Pd5Au2Te (I4/mmm), (100) surface, 4.1 Å film
functional: r2SCAN
N(E) within ~0.2 eV of E<sub>F</sub>: 0.728 states/eV per atom

alpha-SnO (P4/nmm, tetragonal), two-dimensional (2D) nanosheet, 1 ML
functional: r2SCAN+D3(BJ)
average nearest-neighbor distance: 2.222 Å
height difference Δz between the highest and lowest atoms: 2.360 Å
cell parameter a: 3.767 Å

Cs<sub>2</sub>ZnSi (Cmcm, orthorhombic), neutral copper interstitial, 32 atoms per supercell
functional: HSE06
computed largest energy gap near the Fermi level: 0.583 eV
computed energy gap between occupied and unoccupied states: 0.583 eV
net μ<sub>spin</sub> per cell: 1 μB
largest atomic spin magnetic moment: 0.057 μB

CmAs, (001)-oriented film, roughly 12 Å in thickness, yttrium in place of the outermost curium
functional: r2SCAN
computed band gap E<sub>g</sub>: 0.00 eV

ScZrCoGe2 (C2/m), Ti substituting for Sc, 25% Ti
functional: r2SCAN
cell parameter a: 9.982 Å
unit-cell edge length b: 3.936 Å
unit-cell edge length c: 9.498 Å
average of the 12 shortest interatomic distances from the doping site: 2.870 Å
relative change in volume per atom: -1.554 %

monoclinic CoGeO<sub>3</sub>
functional: LDA+U
largest atomic spin magnetic moment: 2.683 μB
lab value: ordered moment 4.39 μB (single crystal, for Co, 3 K, single-crystal neutron diffraction)

YScAlIn3Te6 (C2)
functional: HSE06
remark: doubtful: it includes the strain energy of another functional's geometry
formation energy referenced to the C2/m phases of YSc<sub>2</sub>In<sub>3</sub>Te<sub>6</sub> and YAl<sub>2</sub>In<sub>3</sub>Te<sub>6</sub>: 6.878 meV/atom

BaSr<sub>2</sub>Pd<sub>2</sub> (Cmc2<sub>1</sub>, orthorhombic)
functional: LDA
N(E) within ~0.2 eV of E<sub>F</sub>: 0.464 states/eV per atom

VNi (Pmma, orthorhombic)
functional: r2SCAN
magnetization M: 0.33 μB per atom

Ti3Cu2Ga (P4/mmm), (110) surface, 7.9 Å film
functional: optB86b-vdW
N(E) within ~0.2 eV of E<sub>F</sub>: 1.337 states/eV per atom

(001) Rb<sub>2</sub>HgGeSe<sub>4</sub> surface (I-42m, tetragonal), t<sub>film</sub> = 13.8 Å
functional: PBEsol
γ<sub>surf</sub>: 0.60 J m-2

Sc4P3S (Cmmm)
functional: r2SCAN
cell parameter a: 7.489 Å
unit-cell edge length b: 10.58 Å
unit-cell edge length c: 3.741 Å
mass per unit volume: 3.416 g/cc
average nearest-neighbor distance: 2.632 Å
average distance d<sub>avg</sub> from P to the 6 nearest atoms: 2.637 Å

(110) Gd<sub>2</sub>Ge<sub>2</sub>O<sub>7</sub> surface (C2/m, monoclinic), t<sub>film</sub> = 11.1 Å
functional: HSE06
computed band gap E<sub>g</sub>: 5.19 eV

(10-11) V<sub>6</sub>Fe<sub>7</sub> surface (R-3m, rhombohedral), t<sub>film</sub> = 7.8 Å
functional: r2SCAN
remark: doubtful
average nearest-neighbor distance: 2.418 Å
slab thickness between the outermost nuclei: 7.603 Å
separation of the closest pair of atoms: 2.318 Å

(101) Nb<sub>2</sub>Pt surface (I4/mcm, tetragonal), t<sub>film</sub> = 12.0 Å
functional: HSE06
electron work function: 4.34 eV

lithium niobate-type ZnGeO<sub>3</sub>
functional: HSE06
cell parameter a: 5.012 Å
unit-cell edge length c: 13.05 Å
mass per unit volume: 6.527 g/cc
average nearest-neighbor distance: 1.891 Å
average distance d<sub>avg</sub> from Ge to the 6 nearest atoms: 1.908 Å

HfTa<sub>2</sub>N (P4/nmm, tetragonal), tin dopant on a hafnium site, 1 of 8 replaced
functional: r2SCAN+SOC
remark: doubtful: it includes the strain energy of another functional's geometry
substitution energy: 5.30 eV

InGaAlSb<sub>3</sub> (Cm, monoclinic)
functional: PBEsol
computed largest energy gap near the Fermi level: 0.276 eV
computed energy gap between occupied and unoccupied states: 0.276 eV

Cd5ZnS3Se3 (Pm), neutral Cd vacancy (site 4 of 5), 24-atom cell
functional: r2SCAN
computed largest energy gap near the Fermi level: 1.482 eV
computed energy gap between occupied and unoccupied states: 0.000 eV

ferroelectric LiNbO<sub>3</sub>, rhodium dopant on a niobium site, 1 of 8 replaced
functional: r2SCAN
substitution energy: 8.98 eV

Zr5TiN6 (C2/m), Nb substituting for Zr (site 1 of 3), 1 in 15
functional: PET-OMat-S (machine-learned potential)
substitution energy: 1.58 eV

MgBi<sub>2</sub>O<sub>6</sub> (P4<sub>2</sub>/mnm, tetragonal), manganese dopant on a bismuth site, 1 of 8 replaced
functional: r2SCAN
cell parameter a: 4.806 Å
unit-cell edge length c: 9.632 Å
average of the 6 shortest interatomic distances from the doping site: 1.918 Å
relative change in volume per atom: -2.835 %

Fe4Co3 (I4/mmm), (101) surface, 8.3 Å film
functional: r2SCAN
magnetization M: 2.48 μB per atom

(110) HfZr<sub>2</sub>Ag surface (P4/mmm, tetragonal), t<sub>film</sub> = 4.4 Å
functional: r2SCAN+D3(BJ)-ATM
electron work function: 3.92 eV

Al<sub>6</sub>N<sub>2</sub>P<sub>3</sub>As (Cm, monoclinic), gallium dopant on an aluminum site (site 6 of 6), 1 of 18 replaced
functional: LDA
remark: doubtful: it includes the strain energy of another functional's geometry
substitution energy: 0.76 eV

Au<sub>5</sub>CuBi<sub>4</sub> (I4, tetragonal)
functional: r2SCAN
E<sub>form</sub>: 0.03 eV atom⁻¹

NiHgF<sub>6</sub> (R-3, rhombohedral), platinum dopant on a nickel site, 1 of 4 replaced
functional: DD-RSH-CAM
computed largest energy gap near the Fermi level: 3.825 eV
computed energy gap between occupied and unoccupied states: 3.825 eV

(100) ZrTaN<sub>3</sub> surface (Pnma, orthorhombic), t<sub>film</sub> = 11.4 Å
functional: r2SCAN+rVV10+SOC
E<sub>vac</sub> − E<sub>CBM</sub>: 5.16 eV

(100) Ag<sub>2</sub>GeS<sub>3</sub> surface (Imm2, orthorhombic), t<sub>film</sub> = 7.6 Å
functional: PET-OMat-S (machine-learned potential)
γ<sub>surf</sub>: 0.17 J m-2

MgZr<sub>3</sub>C<sub>2</sub> (P6<sub>3</sub>/mmc, hexagonal), neutral zirconium self-interstitial, 36 atoms per supercell, pure elements as reference
functional: PET-OMat-S (machine-learned potential)
formation energy E<sub>f</sub>: 1.30 eV

(010) MgHg<sub>2</sub>SSe<sub>2</sub> surface (Cmc2<sub>1</sub>, orthorhombic), t<sub>film</sub> = 10.9 Å
functional: PBEsol
E<sub>vac</sub> − E<sub>CBM</sub>: 4.66 eV

Na2CN2 (C2/m)
functional: HSE06
computed band gap E<sub>g</sub>: 4.23 eV